In the lab, unstrained Fe2PO5 (I41/amd) shows a volume of 11.13 Å³/atom (17 K, diffraction). β-Fe₂PO₅ (+0.5% strain applied along the [110] axis) was studied in PET-OMat-S (machine-learned potential), where its mean atomic volume equals 11.5 A^3/atom.

Re₂S₃Se (P3m1, #156) was studied in MACE-MPA-0 (machine-learned potential) (remark: doubtful: it includes the strain energy of another functional's geometry), where its formation energy equals -0.24 eV/atom.

Within PBE, a 2D form of P₂Te₂Se is found to have a theoretical smallest direct gap of 0.828 eV.

NiCdSe₂ (R3m, #160) (ε_biax = +0.8% in the (0001) plane) was studied in PET-OMat-S (machine-learned potential), where its total energy per atom referenced to zero strain equals 0.793 meV per atom and its average in-plane stress (tensile positive) equals 0.660 GPa.

Ni4GeSi3 (Pm) (-2.4% biaxial strain in the (001) plane) was studied in LDA, where its mean atomic volume equals 11.5 A^3/atom.

Within PBEsol, ZnMgO₂ (Pmc2₁, #26) (-1.6% strain applied along the [100] axis) is found to have a m_e* of 0.27 m₀.

TiW₂HfO₈ (Cmmm, #65) (+1% axial strain along [001] at fixed cross-section) was studied in SevenNet-l3i5 (machine-learned potential) (remark: doubtful: it relaxed to a cell whose proportions differ from the given one's by over 8%), where its total energy per atom referenced to zero strain equals 1.455 meV per atom and its uniaxial stress σ (positive in tension) equals 3.838 GPa.

TlSbPF (R3m, #160) was studied in rev-vdW-DF2, where its mean atomic volume equals 23.8 A^3/atom.

CaZnW2O8 (P2) was studied in LDA, where its hole effective mass m_h* harmonically averaged over directions equals 2.518 m₀.

Ta₂CaSrO₆ (I4̄2m, #121) was studied in PBEsol, where its mean atomic volume equals 12.6 A^3/atom.

Pb₃Ge₅ (P3m1, #156) was studied in SevenNet-l3i5 (machine-learned potential) (remark: doubtful: it relaxed to a cell whose proportions differ from the given one's by over 8%), where its K_0 equals 48 GPa.

TaNb2VO10 (Pm) (-1.5% uniaxial strain along [100], other dimensions held) was studied in CHGNet 0.3.0 (machine-learned potential), where its total energy per atom referenced to zero strain equals 1.514 meV per atom and its uniaxial stress σ (positive in tension) equals -2.575 GPa.

Pt₂LiS₃ (R3̄m, #166) was studied in PBEsol, where its softest optical mode frequency at q = 0 (negative if unstable) equals 75.10 1/cm.

As measured, unstrained TiN (Fm-3m) has a volume of 9.51 Å³/atom (diffraction). Within MEAM (force field), rock-salt titanium nitride (Fm3̄m, #225) (-1% strain applied along the [110] axis) is found to have a mean atomic volume of 9.5 A^3/atom.

Within PBE, WAsBr (P6̄m2, #187) (remark: doubtful: it includes the strain energy of another functional's geometry) is found to have a formation energy of 0.27 eV/atom.

Within r2SCAN+SOC, LaRu3Si2 (P6/mmm) (+3% uniaxial strain along [0001], other dimensions held) (remark: doubtful: it relaxed to a cell whose proportions differ from the given one's by over 8%) is found to have a near-Fermi-level density of states (DOS, window half-width ≈ 0.2 eV) of 0.491 states/eV per atom, a total energy per atom referenced to zero strain of 13.52 meV per atom and a uniaxial stress σ (positive in tension) of 7.533 GPa.